DFT results

AlLuCs2O4 [#82] by DFT-HSE06 => computed least direct gap 5.05 eV
CoAgF5 [#12] by r2SCAN+U => largest atomic moment 3.05 μB, magnetisation 0.00 T, lead of parallel spins over the best other order -29 meV per magnetic atom
MnLaSiN3 [#8] by DFT-HSE06 => computed least direct gap 2.75 eV, density 5.46 g/cm³
NiTc5Y3Si6 [#22] by r2SCAN+rVV10 => density 6.56 g/cm³, energy above competing phases 46 meV/atom, cohesive energy 6.04 eV/atom, states at Fermi level 0.80 per eV per atom
Mn2Ta [#227] by DFT-PBE => largest atomic moment 0.78 μB, magnetisation 0.43 T, size of the spin polarisation at Fermi level 2 %, lead of parallel spins over the best other order 1 meV per magnetic atom
ordered MnIn0.25Al0.75 [#123] by DFT-r2SCAN => volume 15 Å³/atom
NiAgCs2F6 [#139] by r2SCAN+U => density 5.54 g/cm³, energy above competing phases 15 meV/atom
BaBe2As2 [I4/mmm] by DFT-r2SCAN => magnetic moment 0.0 μB/atom
FeMn3 [#164] by DFT-PBE => largest atomic moment 1.58 μB, magnetisation 0.00 T, size of the spin polarisation at Fermi level 0.0 %
Rb2O2 [#71] by DD-RSH-CAM with spin-orbit coupling => computed excess of the least direct gap over the band gap by DD-RSH-CAM 0.07 eV
Fe2RbCl6 [#149] by r2SCAN+U => volume 29 Å³/atom
SrGeO2(OH)2 [Cc] by DFT-HSE06 => computed band gap 5.8 eV
AgPSe3 [#12] by DFT-HSE06 => computed band gap 1.5 eV
Rh6NaSi3B [#187] by DFT-r2SCAN => magnetic moment 0.0 μB/atom
ScNaCs2F6 [#123] by DFT-r2SCAN => density 4.28 g/cm³
NbLuBa2O6 [#225] by DFT-r2SCAN => formation energy -3.4 eV/atom
ordered Cs0.2Rb0.8F [#12], compare: mixture by PBE against the same mixture => energy in PBE above the mixture of its competing phases 35 meV per atom
beta-Ti4Bi2O11 by DFT-r2SCAN => energy to give off O2 4.55 eV per molecule, mass that the first step gives off as O2 6.1 %
Si2CS2 [I-4m2] by HSEsol => magnetic moment 0.0 μB/atom
thortveitite-type Cd2As2O7 by DFT-PBE => formation energy -1.2 eV/atom
Co2Na2O5 [#37] by DFT-r2SCAN => density 2.83 g/cm³, energy above competing phases 146 meV/atom, cohesive energy 4.14 eV/atom
MgCs2Br2Cl2 [#62] by HSEsol => magnetic moment 0.0 μB/atom
AlThSi [#187] by DFT-r2SCAN => volume 22 Å³/atom
CrS [Cccm] by r2SCAN+rVV10 => volume 19 Å³/atom [observed: CrS (P63/mmc): volume 14.81 Å³/atom (diffraction)]
HgKCl3 [#123] by DD-r2SCANH with spin-orbit coupling => computed band gap 3.6 eV
V5C3H2 [R-3m] by DFT-r2SCAN => density 5.72 g/cm³, cohesive energy 5.63 eV/atom, states at Fermi level 0.49 per eV per atom
RhMnSi [#62] by DFT-r2SCAN => formation energy -0.7 eV/atom
ordered Rb0.5Li0.5GdO2 [#63] by DFT-PBE => formation energy -2.8 eV/atom
Sn6Mn6Zr [#191] by DFT-r2SCAN => density 7.69 g/cm³, energy above competing phases 7 meV/atom, cohesive energy 3.57 eV/atom, states at Fermi level 0.75 per eV per atom
LaNiAsO6 [P312] by DFT-r2SCAN => magnetic moment 0.0 μB/atom
Al5CoZr [#123] by DFT-r2SCAN => density 4.24 g/cm³, energy above competing phases -8 meV/atom, cohesive energy 4.55 eV/atom, states at Fermi level 0.29 per eV per atom
AlP2 [#205] by DFT-r2SCAN => magnetic moment 0.0 μB/atom